crystal	symmetry	case	experiment	method	remark	result
NaSr2LaSe4	P2/m	-1.5% (001) biaxial strain, out-of-plane dimension fixed	-	r2SCAN+D3(BJ)	-	orientationally averaged electronic relative permittivity ε_r,∞ 5.179; long-wavelength refractive index n_∞ averaged over polarisation directions 2.276
KAgCdS2	P2/c	-	-	r2SCAN+D4	-	orientationally averaged electronic relative permittivity ε_r,∞ 4.452; long-wavelength refractive index n_∞ averaged over polarisation directions 2.110
K2TiCl2I4	C2/m	-	-	HLE16	doubtful	orientationally averaged electronic relative permittivity ε_r,∞ 3.970; long-wavelength refractive index n_∞ averaged over polarisation directions 1.992
lithium tantalate	Pm-3m	-	LiTaO3 (R3c): electronic permittivity = 4.5 (single crystal, in the basal plane, 300 K, infrared reflectivity fit), refractive index = 2.176 (single crystal, n0), size of the birefringence = 0.006 (single crystal, at 589 nm)	r2SCAN meta-GGA	-	orientationally averaged electronic relative permittivity ε_r,∞ 4.686; long-wavelength refractive index n_∞ averaged over polarisation directions 2.165; optical birefringence (extraordinary minus ordinary) 0.000
Cs2LaBiS4	P2/m	-	-	r2SCAN+D4	-	orientationally averaged electronic relative permittivity ε_r,∞ 5.516; long-wavelength refractive index n_∞ averaged over polarisation directions 2.349
Ruddlesden-Popper Sr2TiO4	I4/mmm	-	electronic permittivity = 4.5 (powder, infrared reflectivity fit)	DFT-LDA	-	orientationally averaged electronic relative permittivity ε_r,∞ 5.072; long-wavelength refractive index n_∞ averaged over polarisation directions 2.252; optical birefringence (extraordinary minus ordinary) -0.076
Au3VS3Se	R3m	-	-	DFT (PBEsol)	doubtful	orientationally averaged electronic relative permittivity ε_r,∞ 9.447; long-wavelength refractive index n_∞ averaged over polarisation directions 3.074
cesium strontium fluoride	R3c	in the CsBaF3 lattice	-	DFT (PBEsol)	-	orientationally averaged electronic relative permittivity ε_r,∞ 2.150; long-wavelength refractive index n_∞ averaged over polarisation directions 1.466; optical birefringence (extraordinary minus ordinary) 0.002